Computed values

According to HSE03, CdMg2ZnS4 [P3m1, no. 156] has a theoretical minimum direct energy gap of 2.805 eV and a hole eff. mass (directional harmonic avg.) of 0.596 m_0. At the TPSS level, SnGe4S3Te2 [R3m, no. 160] (+2.4% equibiaxial strain in (0001)) shows a theoretical minimum direct energy gap of 0.640 eV. At the TASK level, InGa3PSb3 [Amm2, no. 38] (under biaxial strain of +3% in the (100) plane, other dimensions fixed) shows a theoretical minimum direct energy gap of 0.195 eV. According to r2SCAN, CO2 (carbon dioxide) [Pnma, no. 62] (at 1 GPa) has a theoretical minimum direct energy gap of 7.396 eV. At the r2SCAN+rVV10 level, C9H5N [P-1, no. 2] shows a theoretical minimum direct energy gap of 3.142 eV. According to vdW-DF-C09, LaNa3Te3 [R-3, no. 148] has a theoretical minimum direct energy gap of 2.355 eV. At the LDA level, Cs2NaCoC6N6 [Fm-3m, no. 225] shows a theoretical minimum direct energy gap of 4.265 eV. According to GW (G0W0@PBE), Cs2SrZn2S4 [C2/m] has a theoretical minimum direct energy gap of 3.835 eV. At the HSE06+D3(BJ) level, C4H8N10O8 [P-1, no. 2] shows a theoretical minimum direct energy gap of 3.811 eV. Experiment gives ZnS (β, F-43m) a band gap of 3.6 eV (0 K). At the HSE06 level, ZnS (zinc sulfide) [I4/m, no. 87] shows a theoretical minimum direct energy gap of 3.295 eV. At the HISS+SOC level, Pb3Zn2S5 [I4/mmm, no. 139] shows a theoretical minimum direct energy gap of 0.697 eV and a hole eff. mass (directional harmonic avg.) of 0.290 m_0. At the HSE06 level, Cs2AuRhF6 [Fm-3m, no. 225] shows a theoretical minimum direct energy gap of 2.885 eV and a median ħω of optical transitions of 12.28 eV. At the HSE06 level, cubic potassium hexabromotellurate [Fm-3m, no. 225] (uniaxial [001] strain of -3%, laterally clamped) shows a theoretical minimum direct energy gap of 2.837 eV, a hole eff. mass (directional harmonic avg.) of 1.230 m_0, an E(ε) − E(0) of 1.750 meV/atom and a tension-positive uniaxial stress of -0.545 GPa. According to GW (G0W0@HSE06), In2Ga2B4AsP7 [P1] (P1 order with 26% unlike pairs) (remark: doubtful: a label or description may not fit the structure that was computed) has a theoretical minimum direct energy gap of 1.013 eV. As measured, YNbO4 (C2/c) has an optical gap of 4.4 eV (at an unstated temperature, from Tauc plots of transmittance, on a single crystal). According to vdW-DF3-opt2, tetragonal YNbO4 [I41/a] (+2% biaxial strain in the (001) plane) has a theoretical minimum direct energy gap of 3.931 eV. According to DD-r2SCANH, Ba3Pb5O8 [I4mm, no. 107] has a theoretical minimum direct energy gap of 3.078 eV and a median ħω of optical transitions of 6.465 eV. As measured, CdS (wurtzite, P63mc) at ambient pressure has a band gap of 2.42 eV (at Γ). At the r2SCANh level, CdS [R3m] (at 3 GPa) shows a theoretical minimum direct energy gap of 2.296 eV. As measured, CdZn3O4 (alloy, P63mc) has a band gap of 2.46 eV (film, near-band-edge luminescence). According to LDA, CdZn3O4 [P-4m2, no. 115] (-2.25% equibiaxial strain in (001)) has a theoretical minimum direct energy gap of 0.352 eV. At the HSE06@PBE level, In2AlN3 [P3m1, no. 156] shows a theoretical minimum direct energy gap of 1.319 eV. At the MS-B86bl level, MgLa2SnO6 [R-3] shows a theoretical minimum direct energy gap of 4.785 eV. At the r2SCAN+D3(BJ) level, C14H14Cl2N2O4Pt [C2/c, no. 15] shows a theoretical minimum direct energy gap of 2.306 eV. According to HSE06, MgCdSe2 [P-4m2, no. 115] has a theoretical minimum direct energy gap of 2.435 eV, a G_VRH of 16.88 GPa, a VRH Young's modulus of 45.46 GPa, a C11 of 77.64 GPa, a C12 of 28.94 GPa and a C13 of 42.78 GPa. At the HSE06 level, Lu3AlO6 [Cmc21, no. 36] (+3.6% equibiaxial strain in (100)) shows a theoretical minimum direct energy gap of 5.686 eV, an E(ε) − E(0) of 31.86 meV/atom and an avg. in-plane stress (+ = tension) of 10.97 GPa. According to r2SCAN, SrO2 (strontium peroxide) [I4/mmm, no. 139] (at 12 GPa) has a theoretical minimum direct energy gap of 3.388 eV.